Computed values

[DFT (PBEsol)] C14 Mn2Ta: formation energy = -0.2 eV/atom; vs measured: formation enthalpy = -43.51 kJ/mol, or -0.1503 eV/atom (C14 Laves, MgZn2-type, high-temperature direct synthesis calorimetry)
[r2SCAN0] full-Heusler GaNbNi2: formation energy = -0.3 eV/atom
[r2SCAN+U, Reuss's bound at 300 K] FeCaSi2O6 hedenbergite: bulk modulus = 103 GPa; vs measured: bulk modulus = 118 GPa (single crystal, single-crystal X-ray P-V data to 9.97 GPa)
[PET-MAD (a learned potential that was trained on r2SCAN), at its own relaxed structure and not DFT's] diniobium carbide (Nb2C) [Pnma, No. 62]: formation energy = -0.6 eV/atom; vs measured: Nb2C (phase not stated): formation enthalpy = -45.4 kcal/mol, or -0.656 eV/atom (298 K)
[rVV10] cubic RbBH4 [F-43m]: lattice constant a = 6.860 Å
[HSE06 with spin-orbit coupling] BiAgP2Se6 [R-3, No. 148], geometry optimized at the r²SCAN+rVV10 level: calculated least direct gap = 1.59 eV; vs measured: smallest direct gap = 1.67 eV (20 K, micro-thermoreflectance)
[BEEF-vdW] PrNi5 [P6/mmm]: volume = 15 Å³/atom; vs measured: volume = 14.17 Å³/atom (diffraction)
[revPBE+D3] rutile chromium dioxide [P42/mnm, No. 136]: volume = 10 Å³/atom; vs measured: volume = 9.50 Å³/atom (diffraction)
[HSE06+D3] Y3Ga5O12 garnet: static dielectric constant = 12; vs measured: static permittivity = 12.6 (garnet)
[optB86b-vdW] platinum manganese (MnPt) [P4/mmm, No. 123]: spin moment of Mn = 3.62 μB; vs measured: ordered moment = 4.3 μB (for Mn, at room temperature)
[r2SCAN-L] NiB [Cmcm]: volume = 8 Å³/atom; vs measured: volume = 8.02 Å³/atom (diffraction)
[r2SCAN with independent particles and HSE06's gap, at 589 nm] cubic cadmium fluoride, r²SCAN-relaxed geometry: refractive index = 1.60, birefringence = 0.000; vs measured: refractive index = 1.56 (C1 (fluorite), at 589 nm)
[DFT (PBE)] CrBr3 [R-3] (remark: without LO-TO splitting): highest zone-center phonon frequency = 290 cm-1; vs measured: highest zone-centre phonon = 278 cm⁻¹ (rhombohedral BiI3 type, single crystal, Raman spectroscopy)
[r2SCAN-L] orthorhombic Sb2Se3 [Pnma] (remark: without LO-TO splitting): highest zone-center phonon frequency = 228 cm-1; vs measured: highest zone-centre phonon = 213.3 cm⁻¹ (orthorhombic Pbnm, single crystal, Raman spectroscopy)
[r2SCAN-L] wurtz-stannite GaCd2AgS4: volume = 24 Å³/atom; vs measured: volume = 23.30 Å³/atom (293 K, diffraction)
[r2SCAN+D4] tetragonal CeC2 [I4/mmm]: lattice constant a = 3.797 Å, lattice constant c = 6.375 Å; vs measured: a = 3.878, c = 6.473 Å (tetragonal)
[revPBE] α-molybdenum trioxide [Pnma, No. 62] (remark: it relaxed far from the starting structure; the highest polar mode's): TO phonon at Γ = 1017 cm⁻¹
[revPBE] cubic thallium manganese chloride: bulk modulus = 28 GPa
[optB88-vdW] inverse spinel magnesium ferrite [Imma, No. 74]: volume = 10 Å³/atom; vs measured: MgFe2O4 (P4122): volume = 9.98 Å³/atom (diffraction)
[DFT (PBEsol)] covellite CuS [P63/mmc]: volume = 16 Å³/atom; vs measured: volume = 17.01 Å³/atom (diffraction)
[SCAN] KTaO3 [Pm-3m]: elastic constant C33 = 472 GPa, elastic constant C44 = 109 GPa, elastic constant C66 = 109 GPa; vs measured: C44 = 107.1 GPa
[DFT-LDA] Na2Te [Fm-3m]: formation energy = -0.9 eV/atom; vs measured: formation enthalpy = -84 kcal/mol (298 K)
[MS2] CsBiGeS4 [P21/c]: formation energy = -0.7 eV/atom
[BEEF-vdW] tungsten oxytetrafluoride (WOF4) [P-1, No. 2]: lattice constant a = 5.294 Å, lattice constant b = 8.909 Å, lattice constant c = 8.938 Å, cell angle α = 111.96 degrees, cell angle β = 92.48 degrees, cell angle γ = 92.81 degrees
[r2SCAN+D3] potassium thioantimonate (K3SbS4) [Cmc21, No. 36]: highest phonon at Γ with LO-TO splitting = 390 cm⁻¹
[B3LYP] Zn2PN3 [Cmc21]: calculated band gap = 4.4 eV; vs measured: band gap = 3.7 eV (powder, diffuse reflectance)
[LAK] Fe2BaSe3 [Pnma, No. 62]: calculated band gap = 1.0 eV; vs measured: band gap = 0.25 eV (single crystal, 300 K, optical conductivity onset from reflectivity)
[DFT (PBEsol)] NiLa [Cmcm, No. 63]: volume = 22 Å³/atom
[revPBE] rhodium(III) sulfide (Rh2S3) [Pbcn, No. 60]: lattice constant a = 8.583 Å, lattice constant b = 6.064 Å, lattice constant c = 6.213 Å; vs measured: a = 8.462, b = 5.985, c = 6.138 Å (diffraction, on the paper's own axes)
[HSE06 with spin-orbit coupling] chalcopyrite silver aluminum selenide [I-42d, No. 122], r²SCAN-relaxed geometry: calculated least direct gap = 2.25 eV; vs measured: band gap = 2.5 eV
[r2SCAN+D3] VNaSi2O6 pyroxene: lattice constant a = 9.617 Å, lattice constant b = 8.666 Å, lattice constant c = 5.271 Å, cell angle β = 106.43 degrees; vs measured: a = 9.634, b = 8.741, c = 5.296 Å (on the paper's own axes)
[HSE06+D3] Sn2BaS5 [Pccn, No. 56]: lattice constant a = 6.612 Å, lattice constant b = 10.529 Å, lattice constant c = 11.134 Å; vs measured: a = 6.674, b = 10.607, c = 11.394 Å (293 K, diffraction, on the paper's own axes)